Benchmark for C4H8CaO10P2 (P2/c)

Volume. Measurements give 10.13 Å³/atom (85 K, diffraction). Calculations give 9.81 Å³/atom with r2SCAN+rVV10.